According to PBE+U, orthorhombic manganese tellurite in Pnma has a largest spin moment on one atom of 4.620 μB.

According to DFT-PBE, trigonal CeOTe in P3m1 has a largest spin moment on one atom of 0.149 μB.

According to HSE06+D3(BJ)-ATM, VSiO4 in I41md has a largest spin moment on one atom of 0.797 μB.

According to DFT-PBEsol, rhombohedral Sc$_{2}$BiFeO$_{6}$ in R3 ((11$\bar{2}$0) in-plane biaxial strain of +4.5%) has a largest spin moment on one atom of 3.918 μB, an energy relative to the unstrained cell of 28.16 meV/atom and a mean in-plane stress, positive in tension of 7.891 GPa.

At the r²SCAN+rVV10 level, NaMnO2 in P-1 shows a largest spin moment on one atom of 3.630 μB. When NaMnO2 (P-1) is measured, the ordered moment is 2.92 μB (for Mn, neutron powder diffraction).

At the DFT-r2SCAN level, tetragonal K$_{2}$MgMnF$_{6}$ in P4/mmm shows a largest spin moment on one atom of 4.590 μB.

According to DFT-PBEsol, tetragonal HfVO$_{4}$ in P$\bar{4}$m2 has a largest spin moment on one atom of 1.028 μB.

At the DFT-r2SCAN level, orthorhombic KMnGaF$_{6}$ in Imma shows a largest spin moment on one atom of 4.620 μB.